Computed values

| crystal | symmetry | theory | volume [Å³ per atom] | measured |
|---|---|---|---|---|
| B6 Sc2 W1 | P6/mmm | DFT-r2SCAN | 9.3 | - |
| C11H16O2 | P2_1 | r2SCAN+rVV10 | 8.1 | - |
| VSe2 | R3m | r2SCAN+rVV10 | 20.5 | - |
| Mo1 Rh2 Zr3 | P4/mmm | DFT-r2SCAN | 17.9 | - |
| C14H24Br3CoN4 | P-1 | r2SCAN+rVV10 | 9.4 | volume = 9.76 Å³/atom (100 K, diffraction) |
| Pd2 Si2 Sm1 | I4/mmm | DFT-r2SCAN | 17.4 | - |
| Bi3 La1 | I4/mmm | r2SCAN+rVV10 | 31.1 | - |
| Ba1 Bi1 Br6 Rb1 | P-31c | r2SCAN+rVV10 | 41.1 | - |
| Cr2 O8 Pd1 Sr1 | P-3 | DFT-r2SCAN | 14.5 | - |
| PbCuTe2O7 | Pbcm | DFT-r2SCAN | 13.6 | volume = 13.47 Å³/atom (296 K, diffraction) |
| Ce1 P2 | Cc | DFT-r2SCAN | 22.2 | - |
| CH6BeCl3P | Pc | r2SCAN+rVV10 | 13.7 | - |
| Cu1 I1 | P3m1 | r2SCAN+rVV10 | 26.2 | Cu1 I1 (F-43m): volume = 27.74 Å³/atom (diffraction) |
| F4 O1 V2 | C2/c | r2SCAN+U | 11.7 | - |
| Ni2 S1 Zr4 | C2/m | DFT-r2SCAN | 18.3 | - |
| Ag2 Al1 Ca6 | Fmmm | DFT-r2SCAN | 31.1 | - |